## cubic Mn2CoAl [F-43m]
WC results
remark: doubtful: the run may have ended in a false, metastable or unconverged electronic or spin state
magnetization M: 1.86 μB per atom
experimental value: saturation moment per atom 0.4875 μB (polycrystal, 5 K, SQUID)

## monoclinic SnSi2 [P2/m]
PET-MAD-S 1.6 (machine-learned potential) results
lattice thermal conductivity at room temperature, averaged over x, y and z: 22.55 W/(m K)
mean phonon thermal conductivity κ_ph at room temperature, excluding phonon-isotope scattering: 24.41 W/(m K)

## rhombohedral V2Pd2C [R-3m]
PET-OMat-S (machine-learned potential) results
elastic constant C44: 62.68 GPa
polycrystalline Poisson's ratio ν (Hill average): 0.297
v_L (polycrystal): 5.750 km s⁻¹
isotropic aggregate V_S: 3.091 km s⁻¹
Debye temperature derived from elastic moduli: 441.3 K

## NiAs-type CoS [P63/mmc]
PET-OMat-S (machine-learned potential) results
max. Γ phonon freq. (computed cell): 359.3 cm⁻¹

## sinoite (disilicon dinitride oxide), under uniaxial strain of -0.5% in the [001] direction
HSE06+BSE results
E_b (lowest direct exciton): 0.518 eV
BSE refractive index at 589 nm: 1.868
experimental value: unstrained Si2N2O (sinoite, Cmc21): refractive index 1.85 (at 589 nm, greatest principal value)

## monoclinic HgBeS2 [Cm]
DFT-r2SCAN results
density: 5.881 g/cm^3
⟨d_NN⟩: 2.216 Å
unit-cell edge length a: 12.43 Å
b-axis length: 3.705 Å
c: 6.780 Å
conventional-cell β: 98.12 deg

## tetragonal BeZnS2 [P-4m2]
PET-OMat-S+D3(BJ) (machine-learned potential) results
elastic constant C44: 59.28 GPa
polycrystalline Poisson's ratio ν (Hill average): 0.276
v_L (polycrystal): 6.530 km s⁻¹
isotropic aggregate V_S: 3.634 km s⁻¹
Debye temperature derived from elastic moduli: 472.7 K

## TiNi2Sn [Fm-3m]
DFT-HSE06 results
frequency of the lowest Γ-point optical mode (negative values denote imaginary frequencies): 127.0 cm⁻¹

## Hf2TaAl [P4/mmm]
DFT-HSE06 results
density of states within about 0.2 eV of the Fermi energy: 0.686 states/eV per atom
average Fermi velocity: 3.126 10⁵ m/s

## hexagonal Al2CN2O2 [P63/mmc]
DFT-HSE06 results
theoretical band-gap energy: 4.24 eV

## rhombohedral CaCu4As2 [R-3m], shear strain of +4.5% between the [0001] and [1-100] directions
HISS results
density of states within about 0.2 eV of the Fermi energy: 0.080 states/eV per atom
E_strain: 2.357 meV per atom
shear stress component: 1.101 GPa

## tetragonal BSi2As [I-42d]
PET-OMAD-S (machine-learned potential) results
remark: without LO-TO splitting
top zone-centre optical mode: 754 cm⁻¹

## orthorhombic Cd4ZnS3Se2 [Imm2]
DFT-PBEsol results
isotropic aggregate V_S: 1.913 km s⁻¹
Debye temperature derived from elastic moduli: 220.0 K

## cubic IrGe [P213]
DFT-PBEsol results
remark: without LO-TO splitting
top zone-centre optical mode: 224 cm⁻¹

## tetragonal Al4NP2As [P-4m2]
DFT-PBEsol results
Debye temperature derived from elastic moduli: 513.4 K

## tetragonal Al4NP2Sb [P-4m2], biaxially strained by -0.8% in the (110) plane
DFT-r2SCAN results
remark: without LO-TO splitting
top zone-centre optical mode: 502 cm⁻¹